{"formula": "Sn4S5Te3", "sg": "P3m1", "case": "+2% uniaxial strain along [1-100]", "xc": "HSE06+D3(BJ)", "calculated bandgap [eV]": 0.0}
{"formula": "copper germanium sulfide", "sg": "Imm2", "case": "pressure: 10 GPa", "xc": "r2SCAN", "remark": "doubtful: the gap is so narrow that the bands may be crossed or inverted", "calculated bandgap [eV]": 0.1, "experiment": "Cu2GeS3 (Cc) at ambient pressure: band gap = 1.59 eV (exciton photoluminescence)"}
{"formula": "CaAs", "sg": "P-62m", "case": "[0001] axis strained uniaxially by -1%", "xc": "mBEEF", "calculated bandgap [eV]": 0.3}
{"formula": "MoZnO2", "sg": "R-3m", "xc": "PBEsol", "calculated bandgap [eV]": 0.0}
{"formula": "NiIrCu6", "sg": "P4/mmm", "case": "-1% biaxial strain in the (001) plane", "xc": "LDA", "calculated bandgap [eV]": 0.0}
{"formula": "C2HgN2Se2", "sg": "P21/c", "case": "[010] axis strained uniaxially by -1%", "xc": "r2SCAN+D4", "calculated bandgap [eV]": 2.5}
{"formula": "C7H6Cl4N2O2", "sg": "Cc", "xc": "HSE06+D3", "calculated bandgap [eV]": 3.9}
{"formula": "BaTiS4", "sg": "C2/c", "xc": "TASK", "calculated bandgap [eV]": 1.9}
{"formula": "C4H4N8O2", "sg": "P21/c", "case": "pressure: 4.5 GPa", "xc": "HSE06+D3(BJ)", "calculated bandgap [eV]": 3.3}
{"formula": "C4H6N2S3", "sg": "P21/c", "xc": "PBEsol+D3(BJ)", "calculated bandgap [eV]": 2.7}
{"formula": "Mg4Pd2GaAl", "sg": "P-6m2", "xc": "mBEEF", "calculated bandgap [eV]": 0.0}
{"formula": "antimony oxychloride", "sg": "P4/nmm", "case": "fixed GdOCl cell", "xc": "HSE06", "calculated bandgap [eV]": 2.4}